Computed values

* tetragonal HfPdGe in P4/nmm, no. 129: r2SCAN density of states within about 0.2 eV of the Fermi level 0.681 states/eV per atom
* trigonal ordered SnS<sub>1.5</sub>Te<sub>0.5</sub> in P3m1, no. 156: vdW-DF-C09 density of states within about 0.2 eV of the Fermi level 0.247 states/eV per atom
* orthorhombic BeZn<sub>2</sub> in Amm2, no. 38, -1% biaxial strain in the (100) plane: PBE density of states within about 0.2 eV of the Fermi level 0.192 states/eV per atom, energy relative to the unstrained cell 1.541 meV/atom, mean in-plane stress, positive in tension -1.585 GPa
* 4H-silver in P6<sub>3</sub>/mmc, no. 194, started as P63/mmc: PBE density of states within about 0.2 eV of the Fermi level 0.278 states/eV per atom, shear modulus (Hill average) 27.90 GPa, Young's modulus (Hill average) 75.95 GPa, energy relative to the fcc structure 3.28 meV/atom, Poisson's ratio (Hill average) 0.361, longitudinal speed of sound in a polycrystal 3.575 km/s; vs measured: Ag (Fm-3m): shear modulus = 30 GPa (polycrystal, annealed, commercial purity), Poisson's ratio = 0.367 (isotropic), longitudinal speed of sound = 3.71 km/s (polycrystal); Ag (fcc, Fm-3m): Young's modulus = 76 GPa (293 K)
* CuTe (copper monotelluride), two-dimensional crystal, +1% biaxial strain in its plane: PBE+D3 density of states within about 0.2 eV of the Fermi level 0.335 states/eV per atom
* cubic Co<sub>3</sub>Au in Pm-3m, no. 221: LDA density of states within about 0.2 eV of the Fermi level 1.087 states/eV per atom, mean Fermi velocity 3.435 10⁵ m/s, spin polarisation near the Fermi level -74.32 %, largest spin moment on one atom 1.613 μB
* orthorhombic Sn<sub>2</sub>TiTaO<sub>6</sub> in Pmm2, no. 25, +1% biaxial strain in the (001) plane: optB88-vdW density of states within about 0.2 eV of the Fermi level 0.391 states/eV per atom, energy relative to the unstrained cell 2.294 meV/atom, mean in-plane stress, positive in tension 2.839 GPa
* fcc Ir in Fm-3m: PBE density of states within about 0.2 eV of the Fermi level 0.954 states/eV per atom, mean Fermi velocity 7.633 10⁵ m/s, shear modulus (Hill average) 221.9 GPa, Young's modulus (Hill average) 549.2 GPa, elastic constant C11 586.4 GPa, elastic constant C12 230.2 GPa; vs measured: shear modulus = 200 GPa, Young's modulus = 517 GPa (polycrystal, annealed), C11 = 580 GPa (single crystal, 300 K), C12 = 242 GPa (single crystal, 300 K)
* ZrSiGe2 in Amm2: PBEsol density of states within about 0.2 eV of the Fermi level 0.454 states/eV per atom, mean Fermi velocity 4.418 10⁵ m/s
* orthorhombic ordered Nb<sub>0.25</sub>Ta<sub>0.75</sub>Al in Pmmm, no. 47: PBE density of states within about 0.2 eV of the Fermi level 0.372 states/eV per atom
* hexagonal TiAs (titanium arsenide) in P6<sub>3</sub>/mmc, no. 194, -1% uniaxial strain along [1-100]: PBEsol density of states within about 0.2 eV of the Fermi level 0.457 states/eV per atom
* CoNiGeSi in Pmc21, +3% uniaxial strain along [100], other dimensions held: r2SCAN density of states within about 0.2 eV of the Fermi level 0.299 states/eV per atom